First-principles data

HSE12 run on Hg2 Po1 Te1 [P4/mmm], uniaxial strain ∥ [110]: +3%, transverse dimensions constant (remark: doubtful) finished: energy relative to the unstrained cell = 7.054 meV/atom
HSE run on Ge1 Ra2 Si1 Sr2 [P-4m2] (remark: doubtful) finished: hole mass (harmonic mean over directions) = 0.510 m_e
r²SCAN run on Nb3 O8 Pd1 [Cm] finished: mean distance from the Pd site to its 6 nearest neighbours = 2.534 Å
EAM (force field) run on Fe3CoPdCu [P3m1] finished: bulk modulus = 166 GPa
HSE run on Zn2GeO4 [R-3], -1% uniaxial strain along [0001] (remark: without LO-TO splitting) finished: top optical phonon = 811 cm-1; vs experiment: unstrained Zn2GeO4 (R-3): highest zone-centre phonon 802 cm⁻¹ (micro-Raman)
GGA-PBEsol run on B-Ta2O5 [C2/c] finished: mean electron mass = 1.80 m_e
PET-OMat-S (machine-learned potential) run on Au3 Ta1 [Pm-3m] finished: bulk modulus = 147 GPa
r2SCAN+rVV10 run on Cl2 Co1 O2 Pb2 [I4/mmm] finished: density = 7.559 g/cm³, mean distance to the nearest neighbour = 2.389 Å, lattice constant a = 4.058 Å, lattice constant c = 15.38 Å, mean distance from the Pb site to its 4 nearest neighbours = 2.616 Å
r2SCAN+rVV10 run on Mg1 Mo1 S4 [P2/c] (remark: doubtful: it includes the strain energy of another functional's geometry) finished: energy of formation = -0.8 eV/atom
r²SCAN run on Co6 Ge4 Hf1 [P-6m2] finished: density = 9.862 g/cm³, mean distance to the nearest neighbour = 2.356 Å, lattice constant a = 6.691 Å, lattice constant c = 3.573 Å, mean distance from the Co site to its first shell of neighbours = 2.489 Å
HSE run on Co3 Hg1 Zn2 Zr3 [Amm2], -4.5% (001) biaxial strain finished: density of states within about 0.4 eV of the Fermi level = 0.371 states/eV per atom, spin polarisation near the Fermi level = 4.75 %, largest spin moment on one atom = 1.739 μB
HSE run on BaSrScHfO6 [F-43m] finished: Poisson's ratio (Hill average) = 0.266, longitudinal speed of sound in a polycrystal = 6.354 km/s, transverse speed of sound in a polycrystal = 3.586 km/s, elastic Debye temperature = 489.7 K